Simulation summary

compound	space group	system	experiment	method	remark	result
Ti4Fe3Ir	P4/mmm	-	-	PBEsol+SOC	-	density of states N(E) averaged over approximately EF ± 0.4 eV 0.745 states/eV per atom; highest spin moment of any atom 0.482 μB; maximum on-site orbital magnetic moment (absolute value) 0.009 μB
ZrRhPdAg	Pmmm	-	-	DFT-r2SCAN	-	formation enthalpy -0.6 eV/atom
zircon-type ScVO4	I41/amd	-	volume = 11.79 Å³/atom (296 K, diffraction)	CHGNet 0.3.0 (machine-learned potential)	-	V/N 12 Å³/atom
Ag2CuIn4Ni	P-6m2, #187	superlattice, 1/1 stacking	-	SOGGA	-	formation enthalpy 0.1 eV/atom
Mn2Co4AlGe	P4/mmm	1 + 1 superlattice	-	MGGAC	-	density of states N(E) averaged over approximately EF ± 0.4 eV 0.518 states/eV per atom; spin polarization around the Fermi energy 35.28 %; highest spin moment of any atom 3.184 μB
Al2PdPtY4	Pmm2, #25	superlattice, 1/1 stacking	-	DFT-r2SCAN	-	mass density 6.253 g cm⁻³; avg. NN distance rNN 2.863 Å; a 3.888 Å; lattice parameter b 4.392 Å; unit-cell edge length c 11.06 Å; average distance between Pt and its 2 nearest neighbours 2.680 Å
zinc-blende InN	-	-	InN (P63mc): Debye temperature = 660 K (298 K); InN (wurtzite, P63mc): Knoop hardness = 1140 kgf/mm²	SevenNet-0 (machine-learned potential)	-	empirically estimated Vickers hardness 7.402 GPa; polycrystalline longitudinal elastic wave velocity vl 5.234 km/s; shear sound speed (polycrystalline) 2.723 km/s; Debye temperature (elastic) 358.7 K
MgZnC	P4/mmm	2 + 2 superlattice	-	TM	-	onset of the high-absorption region (α ≥ 10/μm) 2.052 eV; optical reflectance for 589 nm light 33.19 %; refractive index at 589 nm 3.647; imaginary refractive index (589 nm) 0.491; refractive index at 193 nm 1.816; imaginary refractive index (193 nm) 2.724
CdHgC2N4	R-3m	2 + 2 superlattice	-	DFT-r2SCAN	-	harmonic mean of the directional hole effective masses 1.077 mₑ
CrMnTi4	Cmmm, #65	superlattice, 1/1 stacking	-	DFT-PBEsol	-	formation enthalpy -0.1 eV/atom
ScNiZn	Imma	-	-	MACE-MPA-0 (machine-learned potential)	-	Debye temperature (elastic) 350.3 K
Hf3PdPtZr3	R3, #146	superlattice, 1/1 stacking	-	DFT-r2SCAN	-	density of states N(E) averaged over approximately EF ± 0.4 eV 1.031 states/eV per atom
Mn3RhTi4	P4/mmm, #123	-	-	DFT-r2SCAN	-	optical reflectance for 589 nm light 56.36 %; refractive index at 193 nm 0.766; imaginary refractive index (193 nm) 2.567
GeNi2SiTi2	P21/m, #11	superlattice, 2/2 stacking	-	DFT (LDA)	-	density of states N(E) averaged over approximately EF ± 0.4 eV 0.562 states/eV per atom
Na4SiGeO6	Cm	1 + 1 superlattice	-	PBEsol+D3	-	harmonic mean of the directional hole effective masses 3.756 mₑ
FePTa4	P4/mcc, #124	-	-	DFT-HSE06	doubtful: it includes the strain energy of another functional's geometry	formation enthalpy -0.3 eV/atom
AgHf2HgNi8	Pmn21, #31	superlattice, 2/2 stacking	-	DFT-HSE06	-	V/N 13 Å³/atom
GeSnY2	C2/m, #12	superlattice, 2/2 stacking	-	DFT-HSE06	-	formation enthalpy -0.9 eV/atom
CdCsMgRbSb2	Pm, #6	superlattice, 2/2 stacking	-	PET-OMAD-S (machine-learned potential)	-	modulus of rigidity (Hill average) 11.68 GPa; modulus of elasticity (Hill average) 29.12 GPa; Poisson's ratio from the Hill-averaged bulk and shear moduli 0.246; polycrystalline longitudinal elastic wave velocity vl 2.676 km/s; shear sound speed (polycrystalline) 1.553 km/s; Debye temperature (elastic) 158.1 K
Ni6PdPt	P-6m2, #187	superlattice, 1/1 stacking	-	PBEsol+DMFT	-	largest persistent d-electron local moment in the paramagnet 0.417 μB; maximum instantaneous local moment of a d shell 1.054 μB; mass enhancement m*/m 2.393
Ag2LaY	Fm-3m, #225	-	-	DFT-r2SCAN	-	density of states N(E) averaged over approximately EF ± 0.4 eV 0.821 states/eV per atom
Fe2NiPt3	P4/mmm, #123	-	-	v2-sregTM	-	total magnetic moment per atom 1.3 Bohr magnetons per atom
IrNbSi	F-43m, #216	-	-	MS2	doubtful	harmonic mean of the directional hole effective masses 0.408 mₑ
BaGeSi	P2/m, #10	superlattice, 1/1 stacking	-	DFT-PBEsol	-	density of states N(E) averaged over approximately EF ± 0.4 eV 0.277 states/eV per atom; modulus of rigidity (Hill average) 33.40 GPa; modulus of elasticity (Hill average) 82.15 GPa; Poisson's ratio from the Hill-averaged bulk and shear moduli 0.230; polycrystalline longitudinal elastic wave velocity vl 4.336 km/s; shear sound speed (polycrystalline) 2.568 km/s